Calculated properties

Li2RhGa in F-43m was studied in optB88-vdW, where its volume equals 13.6 Å^3/atom. As measured, it has a volume of 13.72 Å³/atom (diffraction). ZrPtGe in F-43m, No. 216 (-2% axial strain in the [110] direction) was studied in SevenNet-l3i5 (machine-learned potential), where its energy difference ΔE with respect to the unstrained lattice equals 2.474 meV/atom and its uniaxial stress (+ tensile, − compressive) equals -1.923 GPa. InGaN₂ in P-4m2, No. 115 ((110)-plane biaxial strain: +1%) was studied in PBEsol, where its Hill-averaged shear modulus GH equals 73.01 GPa, its aggregate Young's modulus Y (VRH) equals 188.9 GPa, its energy difference ΔE with respect to the unstrained lattice equals 1.480 meV/atom, its average of the two in-plane principal stresses (tension taken as positive) equals 1.802 GPa and its isotropic Poisson ratio (VRH) equals 0.294. LaRu₂Si₂ in I4/mmm, No. 139 was studied in PBEsol, where its unit cell dimension a equals 4.199 angstrom, its c lattice constant equals 9.849 angstrom, its density ρ equals 7.597 g cm⁻³ and its average nearest-neighbor distance equals 2.546 angstrom. In the lab, it shows a = 4.22, c = 9.951 Å (diffraction). MgO in Fm-3m (+3.38% shear strain between [001] and [110]) was studied in PET-MAD-S 1.6 (machine-learned potential), where its energy difference ΔE with respect to the unstrained lattice equals 5.226 meV/atom and its σ_shear equals 5.332 GPa. SiGe in P-6m2 was studied in r2SCAN, where its unit cell dimension a equals 3.907 angstrom, its c lattice constant equals 6.451 angstrom, its density ρ equals 3.923 g cm⁻³ and its average nearest-neighbor distance equals 2.381 angstrom. TiSi₃Ru₄ in Im-3m, No. 229 was studied in PET-OMAD-S (machine-learned potential), where its volume equals 12.6 Å^3/atom. Within HSE06, SrBr₂ in Fm-3m, No. 225 (fixed SrCl₂ cell) is found to have a theoretical energy gap of 5.34 eV. Within PBEsol, RuAgCu₂ in P3m1, No. 156 is found to have a directionally averaged resistivity–mean free path product of 7.013 10⁻¹⁶ Ω m², a resistivity–mean free path product in the basal plane of 5.762 10⁻¹⁶ Ω m², a ρ0 × λ (∥ c) of 12.39 10⁻¹⁶ Ω m², an isotropic Poisson ratio (VRH) of 0.356, a longitudinal sound speed in the polycrystalline material of 5.016 km s⁻¹ and a polycrystalline transverse sound velocity of 2.371 km s⁻¹. zincblende InP ((111)-plane biaxial strain: -0.75%) was studied in PBEsol on HSE06 bands with spin–orbit coupling, where its directionally averaged electron mobility at room temperature equals 3664 cm2/V·s, its average in-plane electron mobility at room temperature (strain plane) equals 3626 cm2/V·s, its electron mobility μ⊥ (perpendicular to the strained plane, T = 300 K) equals 3739 cm2/V·s, its hole mobility μh at room temperature (averaged over directions) equals 201.1 cm2/V·s, its ⟨μh⟩ in the strained plane (300 K) equals 251.5 cm2/V·s and its hole mobility perpendicular to the strained plane at room temperature equals 100.5 cm2/V·s. In experiments on unstrained InP (F-43m), the hole mobility is 200 cm²/(V s) (300 K, handbook's upper value for pure samples). In experiments on unstrained InP (cubic, F-43m), the electron mobility is 4600 cm²/(V s) (300 K). Within PET-OMAD-S (machine-learned potential), FeSe₂ in Pa-3, No. 205 is found to have a longitudinal sound speed in the polycrystalline material of 6.036 km s⁻¹, a polycrystalline transverse sound velocity of 3.740 km s⁻¹ and an elastic-constant Debye temperature TD of 494.3 K. Experimentally, FeSe2 (Pnnm) has a Debye temperature of 366 K (calorimetric, low-temperature limit). Within PBE+D3(BJ), T2-MgAl₂C₂ in P-3m1, No. 164 ((11-20)-plane biaxial strain: -1.6%) is found to have a volume of 11.0 Å^3/atom. Experimentally, unstrained MgAl2C2 (P-3m1) has a volume of 11.49 Å³/atom (298 K, diffraction). WMoC in P3m1, No. 156 was studied in PET-OMat-S (machine-learned potential) (remark: without LO-TO splitting), where its highest Γ-point phonon frequency equals 616 cm^-1. w-BN ((10-10)-plane biaxial strain: -1.2%) was studied in PBEsol on HSE06 bands with spin–orbit coupling, where its directionally averaged electron mobility at room temperature equals 3251 cm2/V·s, its average in-plane electron mobility at room temperature (strain plane) equals 3507 cm2/V·s, its electron mobility μ⊥ (perpendicular to the strained plane, T = 300 K) equals 2737 cm2/V·s, its hole mobility μh at room temperature (averaged over directions) equals 894.5 cm2/V·s, its ⟨μh⟩ in the strained plane (300 K) equals 1076 cm2/V·s and its hole mobility perpendicular to the strained plane at room temperature equals 531.7 cm2/V·s. Measurements on BN (zincblende, F-43m) find an electron mobility of 200 cm²/(V s) (n-type, highest achieved, donor density 6e16 cm-3). Measurements on unstrained BN (cubic, F-43m) find a hole mobility of 500 cm²/(V s) (300 K). Within PBEsol, TiNbCN in P3m1, No. 156 is found to have a compression modulus of 278 GPa. Within PET-MAD-S 1.6 (machine-learned potential), CuAu-ordered GaAlAs₂ in P-4m2, No. 115 ((110)-plane biaxial strain: +2.4%) is found to have an energy difference ΔE with respect to the unstrained lattice of 8.229 meV/atom and an average of the two in-plane principal stresses (tension taken as positive) of 2.386 GPa. B2 RuGa in Pm-3m was studied in PBEsol, where its unit cell dimension a equals 2.989 angstrom, its density ρ equals 10.62 g cm⁻³ and its average nearest-neighbor distance equals 2.589 angstrom. As measured, it has a = 3.01 Å (CsCl type). blue gold (AuIn₂) was studied in PBEsol+D3(BJ), where its density of states within about 0.2 eV of the Fermi energy equals 0.346 states/eV per atom and its mean Fermi speed equals 11.45 10⁵ m/s. tetragonal rutile SnO₂ ((001)-plane biaxial strain: -1%) was studied in HSE06+D3(BJ), where its theoretical energy gap equals 2.86 eV. In the lab, unstrained SnO2 (rutile, P42/mnm) shows a band gap of 3.7 eV (0 K). HfSiS4 in I41/amd was studied in TPSS, where its CBM effective mass equals 0.37 m_e. Ti3W3Al2 in R32 was studied in r2SCAN (remark: without LO-TO splitting), where its highest Γ-point phonon frequency equals 341 cm^-1. antifluorite Li₂Te was studied in PBEsol, where its frequency of the lowest Γ-point optical mode (negative values denote imaginary frequencies) equals 258.6 cm^-1, its orientation-averaged phonon thermal conductivity at room temperature equals 8.480 W m⁻¹ K⁻¹ and its isotropic average of the lattice thermal conductivity tensor at room temperature in the absence of isotopic disorder equals 9.180 W m⁻¹ K⁻¹. Within PBE+D3(BJ), KLi₃I₄ in Pm-3m, No. 221 is found to have a polycrystalline transverse sound velocity of 1.781 km s⁻¹ and an elastic-constant Debye temperature TD of 186.9 K. Within PBEsol, rocksalt NaH is found to have a Hill-averaged shear modulus GH of 20.41 GPa, an aggregate Young's modulus Y (VRH) of 47.76 GPa, an elastic stiffness c11 of 47.54 GPa, an elastic stiffness c12 of 12.40 GPa, an elastic stiffness c44 of 22.56 GPa and a frequency of the highest optical mode at Γ in the computed cell of 840.2 cm^-1.